At the PBE level, Ru2Co3Cu5 (space group #187) ((10-10) plane strained biaxially by +1%) shows a c lattice constant of 20.91 Å, a ρ of 9.402 g/cc, a mean distance to the closest neighbouring atom of 2.565 Å, a shortest Cu–neighbor distance in the first coordination shell of 2.576 Å, a maximum distance from Cu to its first-shell neighbors of 2.631 Å and an ε_⊥ (normal to the (10-10) plane) of -0.818 %.

At the r2SCAN level, delafossite AgTaN2 ((11-20) plane strained biaxially by -0.5%) shows a c lattice constant of 18.81 Å, a ρ of 9.837 g/cc, a mean distance to the closest neighbouring atom of 2.087 Å, a shortest Ag–neighbor distance in the first coordination shell of 2.086 Å, a maximum distance from Ag to its first-shell neighbors of 2.086 Å and an ε_⊥ (normal to the (11-20) plane) of 0.261 %. When unstrained AgTaN2 (R-3m) is measured, a = 3.141, c = 18.81 Å (powder).

According to PBE, La7Ni3 (space group #186) ((10-10) plane strained biaxially by -1%) has a c lattice constant of 6.427 Å, a ρ of 6.697 g/cc, a mean distance to the closest neighbouring atom of 2.868 Å, a shortest La–neighbor distance in the first coordination shell of 2.825 Å, a maximum distance from La to its first-shell neighbors of 3.082 Å and an ε_⊥ (normal to the (10-10) plane) of 1.034 %. When unstrained La7Ni3 (P63mc) is measured, a = 10.14, c = 6.475 Å (diffraction).

According to LDA, MgZn5Se6 (space group #156) ((10-10) plane strained biaxially by -0.8%) has a c lattice constant of 19.48 Å, a ρ of 5.167 g/cc, a mean distance to the closest neighbouring atom of 2.416 Å, a shortest Se–neighbor distance in the first coordination shell of 2.403 Å, a maximum distance from Se to its first-shell neighbors of 2.540 Å and an ε_⊥ (normal to the (10-10) plane) of 0.726 %.

According to PBE, Fe2NiNO (space group #107) ((100) plane strained biaxially by -2.4%) has a c lattice constant of 12.79 Å, a ρ of 6.668 g/cc, a mean distance to the closest neighbouring atom of 1.917 Å, a shortest Fe–neighbor distance in the first coordination shell of 1.982 Å, a maximum distance from Fe to its first-shell neighbors of 2.079 Å and an ε_⊥ (normal to the (100) plane) of 2.409 %.

According to PBE, AuGaSe2 (space group #160) (remark: doubtful) has a c lattice constant of 20.17 Å.

At the PBE level, Cs4BiTaCl12 (space group #166) (remark: doubtful) shows a c lattice constant of 38.37 Å.

According to PBEsol, Sr2H2ClBr (space group #99) (-0.8% strain applied along the [100] axis) has a c lattice constant of 7.109 Å, a ρ of 4.071 g/cc, a mean distance to the closest neighbouring atom of 2.671 Å, a shortest H–neighbor distance in the first coordination shell of 2.448 Å and a maximum distance from H to its first-shell neighbors of 2.488 Å.

At the PBE level, MgZn5O6 (space group #156) ((10-10) plane strained biaxially by -0.8%) shows a c lattice constant of 15.70 Å, a ρ of 5.042 g/cc, a mean distance to the closest neighbouring atom of 1.995 Å, a shortest Mg–neighbor distance in the first coordination shell of 1.980 Å, a maximum distance from Mg to its first-shell neighbors of 1.992 Å and an ε_⊥ (normal to the (10-10) plane) of 0.841 %.

According to r2SCAN+D3(BJ), WHfSe2Te2 (space group #187) (-2% strain applied along the [11-20] axis) has a c lattice constant of 13.73 Å, a ρ of 8.692 g/cc, a mean distance to the closest neighbouring atom of 2.690 Å, a shortest Se–neighbor distance in the first coordination shell of 2.576 Å, a maximum distance from Se to its first-shell neighbors of 2.605 Å and an average lateral strain of 0.779 %.

At the PBE level, Ga2CS (space group #156) shows a c lattice constant of 6.238 Å and a ρ of 4.511 g/cc.

According to PBEsol, silicon dioxide (space group #141) ((100) plane strained biaxially by +3%) has a c lattice constant of 8.725 Å, a ρ of 3.681 g/cc, a mean distance to the closest neighbouring atom of 1.769 Å, a shortest Si–neighbor distance in the first coordination shell of 1.768 Å, a maximum distance from Si to its first-shell neighbors of 1.841 Å and an ε_⊥ (normal to the (100) plane) of -1.556 %. Experimentally, unstrained SiO2 (hexagonal) has a density of 2650 kg/m³ (298 K).

According to PBEsol, MnFe3 (space group #166) ((11-20) plane strained biaxially by -1%) has a c lattice constant of 2.376 Å, a ρ of 8.604 g/cc, a mean distance to the closest neighbouring atom of 2.376 Å, a shortest Mn–neighbor distance in the first coordination shell of 2.376 Å, a maximum distance from Mn to its first-shell neighbors of 2.427 Å and an ε_⊥ (normal to the (11-20) plane) of 0.731 %.

According to PBEsol, Mn2SSe (space group R-3m) (+1.2% biaxial strain in the (11-20) plane) (remark: not the ground state) has a c lattice constant of 17.81 Å, a ρ of 5.535 g/cc, a mean distance to the closest neighbouring atom of 2.508 Å, a shortest Mn–neighbor distance in the first coordination shell of 2.472 Å, a maximum distance from Mn to its first-shell neighbors of 2.641 Å and an ε_⊥ (normal to the (11-20) plane) of -0.700 %.

At the PBEsol level, WMoAl10 (space group #149) (-1% strain applied along the [11-20] axis) shows a c lattice constant of 8.844 Å, a ρ of 5.046 g/cc, a mean distance to the closest neighbouring atom of 2.735 Å, a shortest Mo–neighbor distance in the first coordination shell of 2.731 Å, a maximum distance from Mo to its first-shell neighbors of 2.826 Å and an average lateral strain of 0.208 %.

According to PBE, AuYTe2 (space group #160) (remark: doubtful) has a c lattice constant of 24.31 Å.

At the PBEsol level, In3GaPAs3 (space group #160) (+1.5% strain applied along the [11-20] axis) shows a c lattice constant of 41.14 Å, a ρ of 5.287 g/cc, a mean distance to the closest neighbouring atom of 2.545 Å, a shortest As–neighbor distance in the first coordination shell of 2.453 Å, a maximum distance from As to its first-shell neighbors of 2.625 Å and an average lateral strain of -0.422 %.

At the PBE level, LaAl2B (space group #180) (-1% strain applied along the [11-20] axis) shows a c lattice constant of 8.283 Å, a ρ of 4.520 g/cc, a mean distance to the closest neighbouring atom of 2.426 Å, a shortest B–neighbor distance in the first coordination shell of 2.193 Å, a maximum distance from B to its first-shell neighbors of 2.205 Å and an average lateral strain of 0.333 %.

At the PBEsol level, Fe5Pt3Ni2 (space group #123) (-0.75% strain applied along the [100] axis) shows a c lattice constant of 18.15 Å, a ρ of 13.08 g/cc, a mean distance to the closest neighbouring atom of 2.541 Å, a shortest Ni–neighbor distance in the first coordination shell of 2.493 Å, a maximum distance from Ni to its first-shell neighbors of 2.631 Å and an average lateral strain of 0.194 %.

According to PBE+D3(BJ), zirconium trichloride (space group #193) ((10-10) plane strained biaxially by -2.4%) has a c lattice constant of 5.854 Å, a ρ of 3.300 g/cc, a mean distance to the closest neighbouring atom of 2.530 Å, a shortest Zr–neighbor distance in the first coordination shell of 2.527 Å, a maximum distance from Zr to its first-shell neighbors of 2.533 Å and an ε_⊥ (normal to the (10-10) plane) of 1.260 %. Experiment gives unstrained ZrCl3 (P63/mcm) a = 6.383, c = 6.139 Å. Experiment gives unstrained ZrCl3 (phase not stated) a density of 3.05 g/cm³.

At the r2SCAN level, V10Sn3Si3 (space group P-62m) (-1.2% biaxial strain in the (10-10) plane) shows a c lattice constant of 4.966 Å, a ρ of 6.687 g/cc, a mean distance to the closest neighbouring atom of 2.457 Å, a shortest Sn–neighbor distance in the first coordination shell of 2.609 Å, a maximum distance from Sn to its first-shell neighbors of 2.925 Å and an ε_⊥ (normal to the (10-10) plane) of 0.986 %.

At the PBEsol level, SrCaHfIrO6 (space group I-4) (+2.25% uniaxial strain along [100]) shows a c lattice constant of 8.018 Å, a ρ of 7.870 g/cc, a mean distance to the closest neighbouring atom of 2.101 Å, a shortest O–neighbor distance in the first coordination shell of 1.983 Å, a maximum distance from O to its first-shell neighbors of 2.055 Å and an average lateral strain of -0.714 %.

According to rev-vdW-DF2, orthorhombic germanium monosulfide (space group #62) (remark: doubtful) has a c lattice constant of 4.316 Å. When it is measured, a = 10.481, b = 3.646, c = 4.299 Å (diffraction, on the paper's own axes).

At the r2SCAN level, Cs2PtC2 (space group #164) ((10-10) plane strained biaxially by -1.5%) shows a c lattice constant of 5.135 Å, a ρ of 5.567 g/cc, a mean distance to the closest neighbouring atom of 2.215 Å, a shortest C–neighbor distance in the first coordination shell of 1.263 Å, a maximum distance from C to its first-shell neighbors of 1.263 Å and an ε_⊥ (normal to the (10-10) plane) of 1.563 %. Measurements on unstrained Cs2PtC2 (P-3m1) find a = 5.63, c = 5.229 Å (diffraction).